Simulation summary

monoclinic Zr3Nb2O10 (C2/m, monoclinic) by MACE-MPA-0 (machine-learned potential) (remark: without LO-TO splitting) -> highest-frequency Γ mode without LO–TO splitting 588 cm⁻¹
HfSiO4 (P-421m) by PBEsol (remark: without LO-TO splitting) -> highest-frequency Γ mode without LO–TO splitting 873 cm⁻¹ [experimental value: HfSiO4 (I41/amd): highest zone-centre phonon = 1022 cm⁻¹ (powder, Raman spectroscopy)]
trigonal CdHgSe2 (P3m1, trigonal), +1.2% axial strain in the [1-100] direction by optB88-vdW (remark: without LO-TO splitting) -> highest-frequency Γ mode without LO–TO splitting 172 cm⁻¹
tetragonal Pb2TiSnO6 (I4/m, tetragonal) by PBEsol (remark: without LO-TO splitting) -> highest-frequency Γ mode without LO–TO splitting 763 cm⁻¹
tetragonal SnSi3 (P-4m2, tetragonal), biaxially strained by -3% in the (001) plane by PBE (remark: without LO-TO splitting) -> highest-frequency Γ mode without LO–TO splitting 466 cm⁻¹
cubic BP, biaxially strained by +1.6% in the (001) plane by PBE (remark: without LO-TO splitting) -> highest-frequency Γ mode without LO–TO splitting 781 cm⁻¹ [experimental value: unstrained BP (zinc blende, F-43m): highest zone-centre phonon = 794 cm⁻¹ (300 K, Raman scattering)]
trigonal ScCuTe2 (P3m1, trigonal), -1% axial strain in the [11-20] direction by PBE (remark: without LO-TO splitting) -> highest-frequency Γ mode without LO–TO splitting 220 cm⁻¹
1T-TiSe2, at 3 gigapascals by r²SCAN+D3(BJ) (remark: without LO-TO splitting) -> highest-frequency Γ mode without LO–TO splitting 328 cm⁻¹
rhombohedral ScSbSe2Te (R3m, rhombohedral) by LDA (remark: without LO-TO splitting) -> highest-frequency Γ mode without LO–TO splitting 257 cm⁻¹
Y2PtZn (P4/mmm) by PBE (remark: without LO-TO splitting) -> highest-frequency Γ mode without LO–TO splitting 181 cm⁻¹
3C-SiC (F-43m), -2.4% uniaxial strain along [001] by RPBE (remark: without LO-TO splitting) -> highest-frequency Γ mode without LO–TO splitting 779 cm⁻¹ [experimental value: unstrained SiC (3C (zinc blende), F-43m): highest zone-centre phonon = 797.5 cm⁻¹ (292 K, FTIR reflectance)]
monoclinic MgPt3N3F3 (Pm, monoclinic) by PET-MAD-S 1.6 (machine-learned potential) (remark: without LO-TO splitting) -> highest-frequency Γ mode without LO–TO splitting 837 cm⁻¹